{"formula": "TaC", "sg": "P63/mmc", "case": "at 10 GPa", "xc": "DFT (PBEsol)", "volume per atom [Å³/atom]": 11.2, "experiment": "TaC (Fm-3m) at ambient pressure: volume 11.04 Å³/atom (diffraction)"}
{"formula": "KNaO8I2", "sg": "R-3m", "xc": "MACE-MPA-0 (machine-learned potential)", "volume per atom [Å³/atom]": 19.3}
{"formula": "Li4Fe4As3Bi", "sg": "P4mm", "case": "no spin", "xc": "DFT (PBEsol)", "volume per atom [Å³/atom]": 15.1}
{"formula": "Co2MoVAs4", "sg": "P-6m2", "xc": "PW91", "volume per atom [Å³/atom]": 15.2}
{"formula": "L12 Fe3Pt", "sg": "Pm-3m", "case": "at 9 GPa", "xc": "MACE-MPA-0 (machine-learned potential)", "volume per atom [Å³/atom]": 12.4, "experiment": "Fe3Pt (Pm-3m) at ambient pressure: volume 14.49 Å³/atom (diffraction)"}
{"formula": "ordered Hf0.5Ti0.5NCl", "sg": "Pmm2", "xc": "SevenNet-0+D3(BJ) (machine-learned potential)", "volume per atom [Å³/atom]": 17.8}
{"formula": "LiRuN", "sg": "P63mc", "case": "+0.8% isotropic strain within the (0001) plane", "xc": "DFT (PBE)", "volume per atom [Å³/atom]": 12.9}
{"formula": "Zn2NBr", "sg": "P3m1", "xc": "PBE+D3(BJ)", "volume per atom [Å³/atom]": 17.6}
{"formula": "ordered Cd0.1Zn0.9", "sg": "Amm2", "xc": "SevenNet-0 (machine-learned potential)", "remark": "doubtful: it relaxed to a cell whose proportions differ from the given one's by over 8%", "volume per atom [Å³/atom]": 16.1}
{"formula": "Ni2GeSi", "sg": "Pmn21", "case": "-2.4% uniaxial strain along [001]", "xc": "DFT (PBE)", "volume per atom [Å³/atom]": 12.9}
{"formula": "Lu2Co2In", "sg": "P4/mbm", "xc": "DFT (PBE)", "volume per atom [Å³/atom]": 18.9}
{"formula": "RbScTi2O6", "sg": "I-42m", "case": "at 2.5 GPa", "xc": "PET-MAD-S 1.6 (machine-learned potential)", "volume per atom [Å³/atom]": 11.1}
{"formula": "chalcopyrite CdGeAs2", "case": "+1.5% isotropic strain within the (001) plane", "xc": "SCAN", "volume per atom [Å³/atom]": 25.5}
{"formula": "Fe6Co5Pd", "sg": "Pmmm", "xc": "SevenNet-l3i5 (machine-learned potential)", "volume per atom [Å³/atom]": 11.8}
{"formula": "CoNiSi4", "sg": "R-3m", "case": "+1.5% uniaxial strain along [11-20]", "xc": "DFT (PBE)", "volume per atom [Å³/atom]": 13.1}
{"formula": "ZrSnS3Se", "sg": "P3m1", "case": "at 6 GPa", "xc": "PBE+D3(BJ)", "volume per atom [Å³/atom]": 20.4}
{"formula": "ordered Mg0.25Hg0.375Zn0.375S", "sg": "P3m1", "xc": "PET-OMAD-S (machine-learned potential)", "volume per atom [Å³/atom]": 22.2}
{"formula": "ordered Zr0.25Hf0.75Si", "sg": "Pm", "case": "+2.4% isotropic strain within the (001) plane", "xc": "DFT (PBE)", "volume per atom [Å³/atom]": 17.9}
{"formula": "antiperovskite Cr3GaN", "sg": "Pm-3m", "xc": "MACE-MPA-0 (machine-learned potential)", "volume per atom [Å³/atom]": 11.2}
{"formula": "HfZr2TiO8", "sg": "C2/m", "xc": "DFT (PBEsol)", "volume per atom [Å³/atom]": 12.0}
{"formula": "Hf2NbTiO8", "sg": "P-42m", "xc": "DFT (PBEsol)", "remark": "doubtful: the cells may be in different spin or electronic states, so their differences needn't come from the stated change", "volume per atom [Å³/atom]": 10.5}
{"formula": "CsHgMoS4", "sg": "F-43m", "xc": "DFT (PBEsol)", "volume per atom [Å³/atom]": 47.3}
{"formula": "CuPdNiGa", "sg": "F-43m", "xc": "DFT (PBE)", "volume per atom [Å³/atom]": 13.1}
{"formula": "Mg2HfSiO6", "sg": "R3", "xc": "DFT (PBEsol)", "volume per atom [Å³/atom]": 10.0}